Calculated properties

1. Pt<sub>3</sub>Cd<sub>2</sub>Ge (space group R-3m): r²SCAN volume 17.2 Å³ per atom
2. Ta4BeAl (space group P4/mcc): r²SCAN volume 15.9 Å³ per atom
3. C49 HfSi2 (space group Cmcm): r²SCAN volume 16.2 Å³ per atom [lab value: volume 16.23 Å³/atom (diffraction)]
4. Y3Ni6Si5 (space group Immm): r²SCAN volume 14.5 Å³ per atom
5. TiGeSb (space group P4/nmm): r²SCAN+rVV10 volume 18.6 Å³ per atom [lab value: volume 18.76 Å³/atom (295 K, diffraction)]
6. AlB2-type YbSi<sub>2</sub>: r²SCAN volume 18.3 Å³ per atom
7. LaGaOSe<sub>2</sub> (space group Pca2<sub>1</sub>): r²SCAN volume 22.1 Å³ per atom
8. ThTiSi<sub>3</sub> (space group P6<sub>3</sub>/mmc): r²SCAN volume 18.6 Å³ per atom
9. perovskite HoScO<sub>3</sub>: r²SCAN+rVV10 volume 12.0 Å³ per atom [lab value: volume 12.26 Å³/atom (diffraction)]
10. RhSbSe (space group P213): r²SCAN volume 20.1 Å³ per atom
11. La<sub>12</sub>Ni<sub>6</sub>O<sub>25</sub> (space group C222): r²SCAN volume 13.2 Å³ per atom
12. BiRhTe (space group P2<sub>1</sub>3): r²SCAN+rVV10 volume 23.3 Å³ per atom